First-principles data

C19H14NP (space group P-1, No. 2) / r²SCAN+rVV10 / average volume per atom 10 Å^3/atom
PbMgFe2O6 (lead magnesium iron oxide) (space group R3, No. 146) / r²SCAN+U / average volume per atom 11 Å^3/atom
Cu3ZnGe (copper zinc germanide) (space group R-3m, No. 166) / r²SCAN / average volume per atom 14 Å^3/atom
CaYCu (space group I4mm) / r²SCAN / average volume per atom 27 Å^3/atom
ScNi5In7 intermetallic (space group Imm2, No. 44) / r²SCAN / average volume per atom 17 Å^3/atom
Ga(OH)3 (space group R-3) / r²SCAN / average volume per atom 7 Å^3/atom
Sr3UO6 (strontium uranium oxide) (space group P2_1/c, No. 14) / r²SCAN / average volume per atom 16 Å^3/atom; vs experimental value: volume 16.09 Å³/atom (diffraction)
Cu3O2 (copper oxide) (space group R-3m, No. 166) / r²SCAN / average volume per atom 13 Å^3/atom
Ca2GeP3Pd4 (space group P-4m2, No. 115) / r²SCAN / average volume per atom 18 Å^3/atom
NbVW2 intermetallic (space group Immm, No. 71) / r²SCAN / average volume per atom 16 Å^3/atom
Ba2LaAg intermetallic (space group P4mm, No. 99) / r²SCAN / average volume per atom 43 Å^3/atom
Li4FeZrO6 (lithium iron zirconium oxide) (space group C2, No. 5) / r²SCAN+U / average volume per atom 9 Å^3/atom
Ba7Ca5 (space group Cmmm) / r²SCAN / average volume per atom 56 Å^3/atom
Fe2Li2O11Si4 (space group P-1, No. 2) / r²SCAN+U / average volume per atom 11 Å^3/atom
RbBe2UCl8 (rubidium beryllium uranium chloride) (space group R-3, No. 148) / r²SCAN+U / average volume per atom 26 Å^3/atom
TaW6Mo5 intermetallic (space group Immm, No. 71) / r²SCAN / average volume per atom 16 Å^3/atom